formula & space group & system & experimental value & method & remark & highest phonon wavenumber at q = 0 (without LO–TO splitting) [1/cm] \\
\hline
HgIn2Se2Te2 & C2 & - & - & DFT-LDA & without LO-TO splitting & 203 \\
2H-NbS$_{2}$ & - & -1.2% isotropic strain within the (0001) plane & unstrained NbS2 (3-layer polytype, R3m): highest zone-centre phonon = 450 cm⁻¹ (Raman spectroscopy) & HSE06+D3(BJ) & without LO-TO splitting & 453 \\
Hf$_{2}$NbV$_{5}$S$_{12}$ & P1 & - & - & HSE & without LO-TO splitting & 434 \\
Ca$_{2}$LaCu & P4mm & - & - & GGA-PBEsol & without LO-TO splitting & 162 \\
Ti3AuN & Pm-3m & +3% biaxial strain in the (001) plane, other dimensions held & - & PET-OMat-S (machine-learned potential) & without LO-TO splitting & 616 \\
In$_{6}$PAs$_{3}$Sb$_{2}$ & P3m1 & - & - & PET-OMat-S (machine-learned potential) & without LO-TO splitting & 283 \\
10H-SiC & P3m1 & -0.5% isotropic strain within the (10$\bar{1}$0) plane & unstrained SiC (3C (zinc blende), F-43m): highest zone-centre phonon = 797.5 cm⁻¹ (292 K, FTIR reflectance) & r²SCAN & without LO-TO splitting & 976 \\
Hf2TaNi & P4/mmm & - & - & optPBE-vdW & without LO-TO splitting & 169 \\
Sc$_{2}$S$_{3}$ & R$\bar{3}$ & pressure: 0.5 GPa & - & GGA-PBEsol & without LO-TO splitting & 353 \\
LiSr$_{2}$AgO$_{4}$ & P4/mmm & uniaxial [001] strain of +1.5% & - & HSEsol & without LO-TO splitting & 626 \\
CoAlSi & P2$_{1}$/m & pressure: 6 GPa & - & GGA-PBEsol & without LO-TO splitting & 486 \\
CdHgZnS$_{3}$ & Cm & - & - & GGA-PBEsol & without LO-TO splitting & 313 \\
AgGaSe$_{2}$O$_{8}$ & C2/m & - & - & GGA-PBEsol & without LO-TO splitting & 915 \\
Sr$_{2}$NiZnN & P4/mmm & - & - & GGA-PBEsol & without LO-TO splitting & 764 \\
RbScS$_{2}$O$_{8}$ & P$\bar{3}$m1 & - & - & GGA-PBEsol & without LO-TO splitting & 1243 \\
BaAu & R$\bar{3}$m & - & - & PET-OMat-S (machine-learned potential) & without LO-TO splitting & 105 \\